{"compound": "In2AlGaAs4", "space_group": "Pm", "method": "PBE", "atomic volume [Å3/atom]": 26.5}
{"compound": "InCuAgIr", "space_group": "#47", "method": "PBEsol", "E_f [eV atom⁻¹]": 0.04}
{"compound": "Na₃SbS₄", "space_group": "#217", "system": "+1% uniaxial strain along [111]", "method": "PBEsol", "remark": "without LO-TO splitting", "highest phonon wavenumber at q = 0 (without LO–TO splitting) [cm-1]": 371}
{"compound": "Ag3Cu2NiSn2", "space_group": "Amm2", "system": "-2.25% biaxial strain in the (010) plane, other dimensions held", "method": "PBEsol", "mean nearest-neighbour distance [Å]": 2.665, "minimum distance from Cu to its nearest neighbors [Å]": 2.612, "maximum first-shell bond length around copper [Å]": 3.042}
{"compound": "Zr2Ti2Si3Ge", "space_group": "Pm", "system": "+2.4% biaxial strain in the (100) plane", "method": "PBE", "atomic volume [Å3/atom]": 17.3}
{"compound": "SnInCu", "space_group": "#107", "system": "at 1 GPa", "method": "PBE", "atomic volume [Å3/atom]": 21.1}
{"compound": "W7Co", "space_group": "Cmmm", "method": "r2SCAN", "atomic volume [Å3/atom]": 15.4}
{"compound": "SrMn9P5", "space_group": "P63/mmc", "method": "PBE", "E_f [eV atom⁻¹]": -0.52}
{"compound": "ordered CdS₀.₅Se₀.₅", "space_group": "#24", "system": "+2% biaxial strain in the (001) plane, other dimensions held", "method": "PBEsol", "effective mass of electrons [m0]": 0.07}
{"compound": "W₂VNb", "space_group": "#10", "system": "+2.4% uniaxial strain along [010], other dimensions held", "method": "PBE", "DOS near E_F (about ±0.2 eV) [states/eV per atom]": 0.844, "⟨v_F⟩ [10⁵ m/s]": 4.570, "total energy per atom referenced to zero strain [meV per atom]": 8.772, "uniaxial stress σ (positive in tension) [GPa]": 6.937}
{"compound": "AlLa₃O₆", "space_group": "#6", "method": "SevenNet-l3i5 (machine-learned potential)", "atomic volume [Å3/atom]": 14.9}
{"compound": "NiK₂GeO₄", "space_group": "#7", "method": "PBE+U", "largest local magnetic moment (spin contribution) [μ_B]": 1.790}
{"compound": "ZnMg₅O₆", "space_group": "#12", "system": "+1.5% biaxial strain in the (010) plane, other dimensions held", "method": "revPBE+D3(BJ)", "effective mass of electrons [m0]": 0.32}
{"compound": "Pb₇SnS₂Se₆", "space_group": "#6", "method": "rSCAN", "remark": "doubtful", "hole effective mass (harmonic mean over directions) [m0]": 0.129}
{"compound": "Al₆WTi", "space_group": "#123", "method": "EAM (force field)", "remark": "doubtful: it relaxed to a cell whose proportions differ from the given one's by over 8%", "lowest optical phonon frequency at Γ (imaginary shown as negative) [cm-1]": 85.00}
{"compound": "CuAu-ordered GaP₀.₅As₀.₅", "system": "+2% biaxial strain in the (100) plane, other dimensions held", "method": "GW (G0W0@PBE)", "theoretical smallest direct gap [eV]": 1.102, "experimental value": "GaP0.5As0.5 (alloy, F-43m): smallest direct gap 2.04 eV (polycrystal, 1e+17 carriers per cm³, 300 K, electroreflectance)"}
{"compound": "InHg₂AgY₄", "space_group": "#166", "method": "MACE-MPA-0 (machine-learned potential)", "atomic volume [Å3/atom]": 25.7}
{"compound": "AlSb", "space_group": "#63", "method": "PET-OMAD-S (machine-learned potential)", "E_f [eV atom⁻¹]": 0.04, "experimental value": "AlSb (F-43m): formation enthalpy -50.4 kJ/mol (298 K, tabulated standard enthalpy)"}
{"compound": "Ga₂Ge₂Te₅", "space_group": "#164", "method": "rVV10", "E_f [eV atom⁻¹]": -0.12}
{"compound": "Co₃CrNb₂", "space_group": "#194", "method": "PBEsol", "DOS near E_F (about ±0.4 eV) [states/eV per atom]": 1.234}
{"compound": "NbNCl", "space_group": "#31", "method": "SevenNet-0 (machine-learned potential)", "remark": "without LO-TO splitting", "highest phonon wavenumber at q = 0 (without LO–TO splitting) [cm-1]": 556}
{"compound": "spinel Al₂CdS₄", "space_group": "#227", "method": "revPBE+D3(BJ)", "theoretical E_g [eV]": 2.68, "experimental value": "Al2CdS4 (tetragonal, I-4): band gap 4.2 eV (approximate)"}
{"compound": "ordered Ta₀.₃₇₅Nb₀.₆₂₅N", "space_group": "#156", "system": "+1.5% uniaxial strain along [0001], other dimensions held", "method": "PBE", "DOS near E_F (about ±0.4 eV) [states/eV per atom]": 0.095}
{"compound": "WTaN₂", "space_group": "#25", "system": "+1.5% biaxial strain in the (001) plane", "method": "r2SCAN", "maximum first-shell bond length around tungsten [Å]": 2.241, "out-of-plane strain ε_⊥ for the (001) orientation [%]": -0.828}